First-principles data

GGA-PBEsol predicts that Si3C2Ge (P21) has a lattice constant a of 3.205 Å, a lattice constant b of 5.544 Å, a lattice constant c of 8.971 Å, a density of 3.830 g/cm³, a mean distance to the nearest neighbour of 1.983 Å and a β of the conventional cell of 100.2 °. PBE+D3(BJ) predicts that a neutral Sn interstitial in Sn2S3Se (P3m1) (24-atom cell, from the pure elements) has a defect formation energy of 0.4 eV. PBE+D3(BJ) gives tetragonal Bi2 O2 Se1 (#139) a calculated widest gap near the Fermi level of 0.392 eV and a calculated gap between filled and empty levels of 0.392 eV. PBEsol+D3 gives tetragonal ordered HgSe0.8Te0.2(100) (#119) (4.4 Å film) a calculated smallest direct gap of 1.331 eV. GGA-PBEsol gives the (11-20) surface of GaAlNAs (P3m1) (3.5 Å film) an ionization energy of 5.4 eV. PET-OMAD-S (machine-learned potential) gives C substituting for Ge (site 3 of 4) in SiGe (Pmm2) (1 in 12) a substitution energy of 1.4 eV. GGA-PBE gives Ti substituting for Y (site 4 of 4) in Y2ScAlN4 (R3m) (8.33% Ti) a calculated gap between filled and empty levels of 0.000 eV. GGA-PBE predicts that Heusler TiAlCo2 (Fm-3m) (remark: doubtful) has a net moment of 0.0 μB/atom. Experimentally, it has a saturation moment per atom of 0.175 μB (L2_1). GGA-PBEsol gives cubic Al1 N1 (#225) a calculated band gap of 4.4 eV. As measured, Al1 N1 (2H, P63mc) has a band gap of 6.2 eV (300 K). PBE+D3 predicts that orthorhombic ordered BaSi1.5Ge0.5 (#44) (remark: doubtful: it includes the strain energy of another functional's geometry) has an energy of formation of -0.4 eV/atom. GGA-PBEsol predicts that wurtzite CdTe(11-20) (#186) (4.6 Å film) has an ionization energy of 5.6 eV. In experiments on CdTe (F-43m), the ionisation energy is 5.9 eV (photoemission threshold). GGA-PBE gives scheelite LaNbO4(001) (5.9 Å film) a calculated smallest direct gap of 4.258 eV. Measurements on bulk LaNbO4 (monoclinic fergusonite, C2/c) find a band gap of 4.35 eV (powder, UV-vis diffuse reflectance).